GGA-PBEsol run on Al2TeSe4 (space group I4/m, tetragonal), +2% equibiaxial strain in (001) finished: lowest ω_opt(Γ) (< 0 if imaginary) = 90.99 1/cm, orientation-averaged phonon thermal conductivity at 300 K = 3.973 W/(m·K), in-plane (⊥ c) lattice thermal conductivity at 300 K = 3.402 W/(m·K), κL,c(300 K) = 5.116 W/(m·K), isotropic average of the lattice thermal conductivity tensor at 300 K in the absence of isotopic disorder = 4.071 W/(m·K)
GGA-PBEsol run on TaN (space group Pm-3m), on the lattice of WN finished: density of states within about 0.2 eV of the Fermi energy = 0.674 states/eV per atom, Drude plasma energy ħω_p averaged over directions = 5.394 eV, directionally averaged resistivity–mean free path product = 7.496 10⁻¹⁶ Ω m²
optB88-vdW run on PdRuGe (space group P63/mmc) finished: E_f = -0.05 eV per atom
HSE06 hybrid DFT run on Zn4HgSeTe4 (space group Cm, monoclinic) finished: average volume per atom = 28.9 Å³ per atom
r2SCAN meta-GGA run on Mo5Ta3 (space group Fmmm, orthorhombic), constrained to the W3Mo5 lattice finished: electron-phonon mass enhancement parameter λ = 0.250, mean free path le of conduction electrons at 300 K = 18.85 nm
r2SCAN meta-GGA run on WP (space group P-6m2, hexagonal) finished: average volume per atom = 14.5 Å³ per atom [experimental value: WP (Pnma): volume = 14.39 Å³/atom (diffraction)]
HSE06 hybrid DFT run on LiMn3S4F2 (space group P-3m1), -2% uniaxial strain along [11-20] finished: calculated energy gap = 0.00 eV
vdW-DF3-opt2 run on B2 AlRu (space group Pm-3m, cubic), +1.5% equibiaxial strain in (110) finished: average volume per atom = 13.6 Å³ per atom [experimental value: unstrained AlRu (Pm-3m): volume = 13.39 Å³/atom (diffraction)]
GGA-PBEsol run on chalcopyrite GaCuSe2, +0.75% equibiaxial strain in (110) (remark: doubtful: the gap is so narrow that the bands may be crossed or inverted) finished: calculated energy gap = 0.10 eV [experimental value: unstrained GaCuSe2 (I-42d): band gap = 1.68 eV (bulk)]
r2SCAN meta-GGA run on Ag2CaTe2 (space group P-3m1, trigonal) finished: stiffness matrix element C13 = 32.52 GPa, stiffness matrix element C33 = 73.51 GPa, stiffness matrix element C44 = 12.54 GPa, Poisson's ratio (Hill) = 0.346, polycrystalline longitudinal sound velocity = 3.321 km/s, shear sound speed (polycrystalline) = 1.611 km/s
HSE06 hybrid DFT run on CoPt3 (space group Pm-3m), +1.2% shear strain between [110] and [001] finished: calculated energy gap = 0.00 eV
SevenNet-l3i5 (machine-learned potential) run on KClF2 (space group R-3m, rhombohedral) finished: Hill shear modulus = 5.73 GPa, E_VRH = 15.75 GPa, stiffness matrix element C11 = 35.72 GPa, stiffness matrix element C12 = 12.73 GPa, stiffness matrix element C13 = 14.14 GPa, stiffness matrix element C33 = 33.47 GPa
HSE06 hybrid DFT run on HgCd3O4 (space group Pm-3m, cubic) finished: average volume per atom = 13.4 Å³ per atom
GFN1-xTB (tight binding) run on SnGe5 (space group P3m1), at 3 GPa finished: average volume per atom = 24.6 Å³ per atom
GGA-PBEsol run on Zn2Cd2MgO5 (space group R3m, rhombohedral), -2% equibiaxial strain in (10-10) finished: lowest ω_opt(Γ) (< 0 if imaginary) = 26.27 1/cm
MS-PBEl run on CrMo3 (space group Immm, orthorhombic) finished: density of states within about 0.2 eV of the Fermi energy = 0.622 states/eV per atom, Fermi-surface average of vF = 6.347 10⁵ m/s